formula	symmetry	system	method	remark	result	experiment
CdI2	-	free-standing 2D crystal	r2SCAN	-	VBM depth below vacuum 6.61 eV	-
Sc4AlInN6	Pmmn	2 + 2 superlattice	PET-OMAD-S (machine-learned potential)	-	cell volume per atom 11.0 Å3/atom	-
Al2NP	P3m1	-	PET-MAD-S 1.6 (machine-learned potential)	-	cell volume per atom 14.9 Å3/atom	-
InGaTe2	-	sheet, two layers, turned 180°, Te over In	PBEsol+D3	doubtful	EA 4.17 eV	-
SnS2	-	free-standing 2D crystal, two monolayers in the same orientation, sulfur above sulfur	r²SCAN+D3(BJ)	-	VBM depth below vacuum 7.08 eV	-
CoIrPt	P3m1, #156	-	r2SCAN	not the ground state	average DOS within approximately ±0.4 eV of the Fermi level 1.082 states/eV per atom; spin polarization P close to the Fermi level -15.09 %; highest spin magnetic moment among all atomic sites 2.046 μ_B	-
Zn4S2TeSe	P-4m2	3 + 3 superlattice	PBEsol	-	cell volume per atom 22.0 Å3/atom	-
NiPdSiGe	Pm, #6	superlattice with 1/1 periodicity	SCAN	-	average DOS within approximately ±0.4 eV of the Fermi level 0.288 states/eV per atom	-
Co2Al2WTi	P-4m2, #115	superlattice with 2/2 periodicity	EAM (force field)	-	cell volume per atom 14.6 Å3/atom	-
ordered In0.25Ga0.75P	Pmm2, #25	-	PET-OMAD-S (machine-learned potential)	-	cell volume per atom 21.3 Å3/atom	-
InS	-	free-standing 2D crystal	PBEsol+D3	-	VBM depth below vacuum 6.55 eV	-
CsCl-type CsBr	Pm-3m, #221	-	r2SCAN	-	calculated electronic band gap 5.19 eV	band gap 7.3 eV (CsCl type, mostly low-temperature values)
AlGaInScO6	R3, #146	superlattice with 1/1 periodicity	SevenNet-0 (machine-learned potential)	-	cell volume per atom 10.8 Å3/atom	-
Sn2Ni7Si2	P3m1, #156	superlattice with 2/2 periodicity	MACE-MPA-0 (machine-learned potential)	-	enthalpy of formation -0.21 eV per atom	-
NiMnY2O6	P-3m1, #164	superlattice with 2/2 periodicity	LDA	doubtful: the k-mesh, or the interpolation on it, may be too coarse	average DOS within approximately ±0.4 eV of the Fermi level 0.288 states/eV per atom; spin polarization P close to the Fermi level 11.10 %	-
ordered Hg0.5Zn0.5Te	P3m1, #156	-	PBEsol	-	ρ 6.917 g/cm^3; average nearest-neighbor distance 2.687 Å; lattice parameter a 4.438 Å; cell length c 7.336 Å; mean interatomic distance between mercury and its 4 nearest neighbouring atoms 2.793 Å	-
ordered W0.5Mo0.5SeS	P-6m2, #187	superlattice with 2/2 periodicity	PBE+D3(BJ)	-	calculated electronic band gap 0.83 eV	W0.5Mo0.5SeS (alloy, P63/mmc): optical gap 1.74 eV (nanostructure, UV-Vis absorbance)
ZrSnS3Te	P21	4 + 4 superlattice	PBE	-	enthalpy of formation -0.68 eV per atom	-
WSiC2	P63mc, #186	-	SCAN	-	average DOS within approximately ±0.4 eV of the Fermi level 0.417 states/eV per atom	-
ordered K2AgAs0.5P0.5	C2/m, #12	superlattice with 2/2 periodicity	PET-OMAD-S (machine-learned potential)	-	G_Hill 12.75 GPa; VRH-averaged elastic modulus E 32.03 GPa; ν_H 0.256; longitudinal wave speed c_L in a polycrystal 3.317 km s⁻¹; S-wave velocity of the polycrystalline material 1.899 km s⁻¹; Debye temperature from elastic constants 206.7 K	-
ordered In0.75Al0.25As0.5P0.5	Cm, #8	superlattice with 4/4 periodicity	PBEsol	-	cell volume per atom 25.4 Å3/atom	-
VMgAsP	P-3m1, #164	superlattice with 4/4 periodicity	PET-OMat-S (machine-learned potential)	-	cell volume per atom 17.0 Å3/atom	-
TiRuNiAl	P4mm	-	PET-OMat-S (machine-learned potential)	-	cell volume per atom 13.6 Å3/atom	-
PtNiPdFe	P4/mmm, #123	superlattice with 1/1 periodicity	PBEsol	-	average DOS within approximately ±0.4 eV of the Fermi level 0.993 states/eV per atom; spin polarization P close to the Fermi level -54.46 %; highest spin magnetic moment among all atomic sites 3.058 μ_B	-